formula; space group; system; observed; method; remark; result
BaAu2Se4; I41/a; -; -; MACE-MPA-0 (machine-learned potential); "doubtful: it relaxed to a cell whose proportions differ from the given one's by over 8%; without LO-TO splitting"; highest-frequency Γ mode without LO–TO splitting 208 cm⁻¹
Sb2SeTe2; -; nanosheet, uniaxial Δa/a0 = -1.5%, with a the shortest lattice vector; -; r²SCAN; doubtful; VBM depth below vacuum 5.04 eV
germanium(II) fluoride (GeF2); P212121; -; a = 4.682, b = 5.158, c = 8.312 Å (diffraction, on the paper's own axes), density = 3.64 g/cm³ (orthorhombic, 298 K); r²SCAN+rVV10; -; "lattice parameter b 5.104 Å; mass density 4.114 g/cm^3"
NiAu4; Im-3m; on the lattice of NiHg4; -; r²SCAN; -; "spin polarization near the Fermi level -53.60 %; maximum local spin moment 0.519 μB"
intermetallic Rh2Ni; P-3m1; -; -; GGA-PBEsol; -; volume 12.6 Å³/atom
YLuAl2O6; P-3m1; +2% biaxial strain in the (0001) plane, other dimensions held; -; GGA-PBE; -; "⟨dNN⟩ 1.957 Å; shortest center-to-vertex distance in the O coordination polyhedron 1.834 Å; longest center-to-vertex distance in the O coordination polyhedron 2.013 Å"
cadmium cobalt oxide CdCo3O4; Pm; -; -; CHGNet 0.3.0 (machine-learned potential); not the ground state; "isotropic shear modulus μ (Hill approximation) 17.72 GPa; Young's modulus E in the Hill approximation 49.93 GPa; Voigt-Reuss-Hill Poisson ratio ν_VRH 0.409; vL (polycrystal) 4.580 km/s; transverse acoustic velocity vT in polycrystalline form 1.797 km/s; elastic Debye temperature θD 255.5 K"
potassium silver bromide KAgBr2; P-3m1; -; -; LDA; -; computed min. direct gap 2.419 eV
TaMoN2; P-6m2; at 6 GPa; -; LDA; -; "density of states within about 0.2 eV of the Fermi energy 0.446 states/eV per atom; average Fermi velocity 4.901 10⁵ m/s"
AsSb3Se2Te4; R3m; -; -; PBE+D3(BJ); -; "mass density 6.493 g/cm^3; ⟨dNN⟩ 2.912 Å; cell parameter a 4.135 Å; c-axis length 57.43 Å; ⟨d⟩ from the As site to its 6 NNs 2.846 Å"
InAlN2; P3m1; -2% biaxial strain in the (11-20) plane; -; GGA-PBEsol; -; out-of-plane strain ε⊥ for the (11-20) orientation 1.751 %
gallium niobium sulfide GaNbS4; R-3m; -; -; MS2; -; density of states within about 0.2 eV of the Fermi energy 0.360 states/eV per atom